Sr₃AlPO₃ (space group P6₃/mmc) by r2SCANh → calculated minimum direct energy gap 1.811 eV
CdGeP₂ chalcopyrite, -0.5% uniaxial strain along [001] by PET-OMat-S (machine-learned potential) → volume 23.1 A^3/atom; vs expt.: unstrained CdGeP2 (I-42d): volume 22.15 Å³/atom (diffraction)
Mn-Au compound MnAu (space group P4/mmm) by DFT-HSE06 → density of states within about 0.4 eV of the Fermi energy 0.313 states/eV per atom, max. Γ phonon freq. (computed cell) 177.6 1/cm, max. atomic spin moment ms 4.573 μB; vs expt.: ordered moment 3.5 μB (distorted CsCl type, for Mn)
WTaS₂Se₂ (space group P-6m2) by rVV10 (remark: without LO-TO splitting) → highest optical phonon frequency at Γ 391 1/cm
In-Ga-Bi compound InGa₅Bi₆ (space group P3m1), -1% biaxial strain in the (0001) plane by PET-OMAD-S (machine-learned potential) (remark: without LO-TO splitting) → highest optical phonon frequency at Γ 176 1/cm
Rb₄KH₅ (rubidium potassium hydride) (space group R-3m), -3% biaxial strain in the (0001) plane, other dimensions held by DFT-PBEsol → elastic strain energy 4.614 meV atom⁻¹, average in-plane stress (σxx + σyy)/2 (tensile > 0) -1.036 GPa
Zr₄S₅Se₃ (space group Pm) by DFT (LDA) → effective mass of electrons 0.63 m_0
MgCd₃S₄ (magnesium cadmium sulfide) (space group P3m1) by DFT-PBEsol → volume 24.2 A^3/atom
Cu₂ZnSnSe₃Te (space group Cm), -2.4% biaxial strain in the (001) plane by PET-MAD-S 1.6 (machine-learned potential) → volume 24.0 A^3/atom
CdHg3Se3Te (space group Cm) by Stillinger-Weber (force field) → G_Hill 19.30 GPa, Young's modulus (Voigt–Reuss–Hill average) 51.19 GPa, max. Γ phonon freq. (computed cell) 227.6 1/cm, νH 0.326, longitudinal wave velocity of the polycrystalline aggregate 3.135 km/s, transverse acoustic velocity vT in polycrystalline form 1.593 km/s
CoNiF₂Br₂ (space group Pm) by LDA+U → max. atomic spin moment ms 2.611 μB
Ta-Rh-Au compound Ta₄RhAu₃ (space group I4/mmm) by rev-vdW-DF2 (remark: doubtful: it includes the strain energy of another functional's geometry) → mixing enthalpy with respect to P4/mmm TaRh and P4/mmm TaAu -6.054 meV atom⁻¹
Mg-Li-Ag compound Mg₄LiAg₂ (space group R-3m) by DFT-PBEsol → density of states within about 0.2 eV of the Fermi energy 0.377 states/eV per atom, G_Hill 18.39 GPa, Young's modulus (Voigt–Reuss–Hill average) 48.90 GPa, second-order elastic constant C11 80.11 GPa, second-order elastic constant C12 39.26 GPa, second-order elastic constant C13 32.05 GPa
Ra2LuBiO6 (space group Fm-3m) by DFT-PBEsol → effective mass of electrons 0.25 m_0
KInS (space group Pnma) by DFT-r2SCAN → lowest zone-centre optic mode frequency (negative when imaginary) -122.9 1/cm
rock-salt InN (space group Fm-3m) by optB88-vdW (remark: without LO-TO splitting) → highest optical phonon frequency at Γ 256 1/cm; vs expt.: InN (F-43m): highest zone-centre phonon 457 cm⁻¹ (film, Raman scattering)
Zn₆SnO₈ (zinc tin oxide) (space group Fm-3m) by DFT-r2SCAN (remark: without LO-TO splitting) → highest optical phonon frequency at Γ 609 1/cm
Bi2S2BrI (space group Pmm2) by rVV10 (remark: doubtful: it relaxed to a cell whose proportions differ from the given one's by over 8%) → calculated VBM–CBM gap 1.15 eV
InAlSb₂ (indium aluminum antimonide) (space group P4/mmm) by DFT-PBEsol → density of states within about 0.2 eV of the Fermi energy 0.615 states/eV per atom, unscreened plasma energy averaged over polarisation directions 9.474 eV, intraband plasma frequency ωp (E ∥ ab) 9.877 eV, Drude ħω_p (c-axis component) 8.611 eV, orientationally averaged ρλ figure of merit 6.790 10⁻¹⁶ Ω m², ab-plane ρ × λ 6.404 10⁻¹⁶ Ω m²
AgZnInSe3 (space group Cm) by DFT-PBEsol → enthalpy of formation -0.45 eV atom⁻¹
Al₆AsN₅ (space group P31m) by AM05 (remark: doubtful: it includes the strain energy of another functional's geometry) → mixing enthalpy with respect to P63mc AlN and P63mc AlAs 157.4 meV atom⁻¹
Ni-Pd-Pt compound Ni₄PdPt₃ (space group I4/mmm) by PBEsol+DMFT → calculated VBM–CBM gap 0.00 eV
CsRbV₂N₄ (cesium rubidium vanadium nitride) (space group F-43m) by DFT-r2SCAN → volume 17.7 A^3/atom
Co₂NiGe₂ (cobalt nickel germanide) (space group R3m) by DFT-r2SCAN (remark: without LO-TO splitting) → highest optical phonon frequency at Γ 280 1/cm
In2AlN3 (space group I-4m2), +1.5% biaxial strain in the (001) plane by M06-HF → calculated minimum direct energy gap 7.756 eV
Co₆Zn₃Si₂Ge (space group Cmmm), +2% biaxial strain in the (001) plane by DFT-r2SCAN → lowest zone-centre optic mode frequency (negative when imaginary) 116.1 1/cm
Nb₄Ni₄SiGe₃ (space group I4mm), -0.75% uniaxial strain along [110] by PBEsol+DMFT → maximum long-time d-shell magnetic moment in the paramagnetic phase 0.131 μB, largest instantaneous d-shell magnetic moment 1.731 μB, effective mass enhancement 1.266
PbBeZn2S4 (space group P3m1) by DFT-PBEsol → directionally averaged hole effective mass (harmonic mean) 0.799 m_0
Mn₂AlB₂ MAB phase (space group Cmmm), +1% biaxial strain in the (001) plane by PBEsol+DMFT → maximum long-time d-shell magnetic moment in the paramagnetic phase 0.495 μB, largest instantaneous d-shell magnetic moment 1.879 μB, effective mass enhancement 1.646
CsSbSTe (space group R3m) by r2SCAN+SOC → enthalpy of formation -0.67 eV atom⁻¹
SrLaLiSSe₂ (space group Cmcm) by DFT-HSE06 → D_calc 4.512 g/cm^3, average nearest-neighbor distance 2.668 Å, lattice parameter along the a axis 4.250 Å, lattice constant b 13.44 Å, c-axis lattice parameter 10.92 Å, average Li-site bond length (4 nearest neighbors) 2.505 Å
W-Zn-Al compound WZnAl₂ (space group I-4m2), +1% biaxial strain in the (001) plane by WC+SOC → density of states within about 0.2 eV of the Fermi energy 0.135 states/eV per atom